We ran mTASK on AGSe (P3m1) and found that its calculated band gap is 0.94 eV. When AgGaSe2 (I-42d) is measured, the band gap is 1.83 eV.

We ran HISS on the barium iron cobalt oxide Ba₄FeCoO₆ (C2/m) and found that its shear modulus (Hill average) is 43.73 GPa, its Young's modulus (Hill average) is 114.0 GPa, its highest zone-centre vibration of the computed cell is 543.2 cm⁻¹, its largest spin moment on one atom is 3.508 μB, its energy of mixing from Ba2FeO3 and Ba2CoO3 in the Immm structure is -9.659 meV/atom and its Poisson's ratio (Hill average) is 0.303.

When AlIn₃P₂As₂ (P3m1) (-4.5% [1-100] uniaxial strain, lateral dimensions fixed) is calculated with CHGNet 0.3.0 (machine-learned potential) (remark: without LO-TO splitting), the highest zone-center phonon frequency is 274 cm-1.

When Cu₂Ni₄FeMnN₂ (I4/mmm) is calculated with DFT-HSE06 (remark: not the ground state; doubtful), the formation energy is -0.17 eV/atom.

We ran DFT (LDA) on α-Rh₂As and found that its volume is 15.0 Å³/atom.

When WTaGeSi3 (Cm) is calculated with PET-OMAD-S (machine-learned potential), the formation energy is -0.38 eV/atom.

We ran DFT-r2SCAN on ordered Si₀.₅Ge₀.₅ (Amm2) and found that its lowest optical phonon at the zone centre (negative if imaginary) is 75.83 cm⁻¹.

When ordered TlI₀.₅Cl₀.₅ (Amm2) is calculated with DFT (LDA), the hole mass (harmonic mean over directions) is 0.299 m_e.

When In₄S₂Te₃Se (P1) is calculated with DFT-PBEsol (remark: doubtful), the static dielectric constant is 14.1.

When Ga₂ZnSTe₂Se (P1) ((100) biaxial strain, ε = -0.8%) is calculated with PET-MAD-S 1.6 (machine-learned potential), the energy relative to the unstrained cell is 0.843 meV/atom and the mean in-plane stress, positive in tension is -0.628 GPa.

We ran DFT-HSE06 on intermetallic AgCu₂Ga (P4/mmm) (keeping the RhCu₂Ga lattice) (remark: doubtful: differences from other cells or methods may come from unequal k-meshes, smearings or other settings; without LO-TO splitting) and found that its highest zone-center phonon frequency is 248 cm-1.

When Al2PAs (Pmc21) (+1% uniaxial strain along [100]) is calculated with DSH, the calculated smallest direct gap is 2.493 eV.

We ran HSE12s on intermetallic Zr₂PdAu (Fm-3m) and found that its density of states within about 0.2 eV of the Fermi level is 1.029 states/eV per atom and its mean Fermi velocity is 4.213 10⁵ m/s.

When magnesium molybdate (C2/c) is calculated with r2SCAN+D3(BJ)-ATM, the lowest optical phonon at the zone centre (negative if imaginary) is -145.4 cm⁻¹, the mean electronic relative permittivity is 4.252 and the long-wavelength refractive index (mean over directions) is 2.062. In the lab, MgMoO4 (C2/m) shows a refractive index of 1.83 (powder, at 589 nm, middle principal value, grain immersion in white light).

We ran DFT-PBEsol on NaIrTe2 (P-3m1) and found that its elastic constant C13 is 31.96 GPa, its elastic constant C33 is 47.50 GPa, its elastic constant C44 is 21.49 GPa, its Poisson's ratio (Hill average) is 0.268, its longitudinal speed of sound in a polycrystal is 3.325 km/s and its transverse speed of sound in a polycrystal is 1.871 km/s.

When Ag₂KSbSe₄ (I-42m) is calculated with rev-vdW-DF2, the formation energy is -0.32 eV/atom.